Mn2FeB2 (P4/mbm), neutral B vacancy, 40-atom cell by DFT (PBEsol) => average DOS within approximately ±0.4 eV of the Fermi level 0.856 states/eV per atom, spin polarization near the Fermi level 16.50 %, total spin magnetic moment of the cell 34.78 Bohr magnetons, largest local magnetic moment (spin contribution) 1.663 Bohr magnetons
trigonal Cu9Li2Ni (P-3m1) by WC => average DOS within approximately ±0.4 eV of the Fermi level 0.355 states/eV per atom, mixing enthalpy with respect to Pm-3m LiCu3 and Pm-3m NiCu3 -14.25 meV/atom
HfNiP (P-6m2), Cu substituting for Ni, 1 in 12 by MS1 => average DOS within approximately ±0.4 eV of the Fermi level 0.460 states/eV per atom
monoclinic Ba4In2O (P21/m), neutral In-on-Ba antisite (In(Ba)) (site 1 of 3), supercell of 28 atoms by HISS => average DOS within approximately ±0.4 eV of the Fermi level 0.570 states/eV per atom
cubic O8Sr6Ta (Fm-3m), Pb substitutional on Sr (Pb(Sr)), 1 out of 12 by DFT (PBEsol) => average DOS within approximately ±0.4 eV of the Fermi level 0.087 states/eV per atom
orthorhombic Au7In2Sb2Zn (Fmmm), Ni substitutional on Au (Ni(Au)) (6-fold site), 1 out of 14 by r²SCAN+rVV10 => average DOS within approximately ±0.4 eV of the Fermi level 0.343 states/eV per atom
cubic Co16Ga15Ni (Fm-3m) by MS-B86bl => average DOS within approximately ±0.4 eV of the Fermi level 0.578 states/eV per atom
La2PdZnAs2O2 (P-4m2), Sn substituting for As, 1 in 8 by r2SCAN meta-GGA => average DOS within approximately ±0.4 eV of the Fermi level 0.312 states/eV per atom
BaRh6Si4 (P-6m2), Sn substituting for Si (9-fold site), 25% Sn by WC => average DOS within approximately ±0.4 eV of the Fermi level 0.405 states/eV per atom
Rh2ZnGe (Fm-3m), neutral Ge-on-Zn antisite, 32-atom cell by DFT (PBEsol) => average DOS within approximately ±0.4 eV of the Fermi level 0.554 states/eV per atom
monoclinic Al6N4PSb (Cm), neutral N vacancy (V(N)) (site 3 of 4), supercell of 24 atoms by DFT (PBEsol) (remark: doubtful: it relaxed to a cell whose proportions differ from the given one's by over 8%) => average DOS within approximately ±0.4 eV of the Fermi level 0.165 states/eV per atom
cubic Laves phase Cr2Ta by DFT (PBEsol) => average DOS within approximately ±0.4 eV of the Fermi level 1.059 states/eV per atom
SrW4O12 (Im-3m) by DFT-LDA => average DOS within approximately ±0.4 eV of the Fermi level 0.138 states/eV per atom
monoclinic GaIn3P2Sb2 (Pm), Cd substitutional on In (Cd(In)) (site 1 of 3), 1 out of 12 by r2SCAN meta-GGA => average DOS within approximately ±0.4 eV of the Fermi level 0.129 states/eV per atom
VPt3Te8 (P-3m1), Bi substituting for Pt (site 2 of 2), 1 in 9 by SCAN+rVV10 => average DOS within approximately ±0.4 eV of the Fermi level 0.491 states/eV per atom, spin polarization near the Fermi level 36.16 %, total spin magnetic moment of the cell 5.174 Bohr magnetons, largest local magnetic moment (spin contribution) 2.186 Bohr magnetons
rhombohedral Mg3SnY4 (R-3m), Pb substitutional on Mg (Pb(Mg)) (next to 3 Mg, 3 Sn and 8 Y), 1 out of 12 by DFT-LDA => average DOS within approximately ±0.4 eV of the Fermi level 0.795 states/eV per atom
TiPd2 (I4/mmm), Hf substituting for Ti, 1 in 9 by DFT-LDA => average DOS within approximately ±0.4 eV of the Fermi level 0.662 states/eV per atom
tetragonal Ga2NiRh3 (P4/mmm) by HSE12 => average DOS within approximately ±0.4 eV of the Fermi level 0.266 states/eV per atom, spin polarization near the Fermi level -49.99 %, largest local magnetic moment (spin contribution) 1.291 Bohr magnetons
trigonal C2P2Ti3V (P3m1) by SCAN+rVV10 => average DOS within approximately ±0.4 eV of the Fermi level 0.433 states/eV per atom
La2ScPd4Sb3 (C222) by HSE06 hybrid DFT => average DOS within approximately ±0.4 eV of the Fermi level 0.376 states/eV per atom
cubic Cu5Ti (F-43m) by DFT-LDA => average DOS within approximately ±0.4 eV of the Fermi level 0.602 states/eV per atom
Ca2Ta3NbRu6 (I4mm) by r2SCAN meta-GGA => average DOS within approximately ±0.4 eV of the Fermi level 0.529 states/eV per atom, G_VRH 81.99 GPa, Hill-averaged Young's modulus 206.9 GPa, mixing enthalpy with respect to P4/mmm CaNb2Ru3 and P4/mmm CaTa2Ru3 0.669 meV/atom, Voigt-Reuss-Hill Poisson ratio ν_VRH 0.262, speed of sound (longitudinal, polycrystalline) 4.885 km s⁻¹
FeAl (Pm-3m) by PBEsol+SOC => average DOS within approximately ±0.4 eV of the Fermi level 1.159 states/eV per atom, largest local magnetic moment (spin contribution) 0.697 Bohr magnetons, max. abs. orbital moment on a single atom 0.041 Bohr magnetons [observed: ordered moment 0 μB (for Fe)]
monoclinic B2CaPdPt6Sr2 (C2/m), Ag substitutional on Pt (Ag(Pt)), 1 out of 18 by r2SCAN meta-GGA => average DOS within approximately ±0.4 eV of the Fermi level 0.241 states/eV per atom
MoPt3Ni3 (P63/m), neutral Ni vacancy, 28-atom cell by DFT (PBEsol) => average DOS within approximately ±0.4 eV of the Fermi level 0.986 states/eV per atom
LaAu2ZnAl2 (C2/m), Cd substituting for Au, 1 in 8 by DFT (PBEsol) => average DOS within approximately ±0.4 eV of the Fermi level 0.466 states/eV per atom
Ti2C (Fd-3m), Y substituting for Ti, 12.5% Y by N12 => average DOS within approximately ±0.4 eV of the Fermi level 0.675 states/eV per atom
monoclinic Ag7Al2AuSb (Cm) by r²SCAN+rVV10 => average DOS within approximately ±0.4 eV of the Fermi level 0.278 states/eV per atom
triclinic SSe9Sn3Ti2 (P1), neutral Se vacancy (V(Se)) (site 7 of 9), supercell of 30 atoms by HSE06+D3(BJ) => average DOS within approximately ±0.4 eV of the Fermi level 0.129 states/eV per atom
NiAu7 (Fm-3m), neutral Au interstitial, 32-atom cell by DFT-LDA (remark: doubtful: the average over energy may be far from the value at the Fermi level itself, and can even change the other way) => average DOS within approximately ±0.4 eV of the Fermi level 0.473 states/eV per atom
hexagonal Br3Cl3V2 (P-62m), Cd substitutional on vanadium (Cd(V)), 1 out of 6 by DFT-LDA => average DOS within approximately ±0.4 eV of the Fermi level 0.611 states/eV per atom, spin polarization near the Fermi level 86.97 %, total spin magnetic moment of the cell 8.999 Bohr magnetons, largest local magnetic moment (spin contribution) 1.852 Bohr magnetons
triclinic B2La5N4O2 (P-1), F substitutional on O (F(O)), 1 out of 4 by r²SCAN+D3(BJ) => average DOS within approximately ±0.4 eV of the Fermi level 0.256 states/eV per atom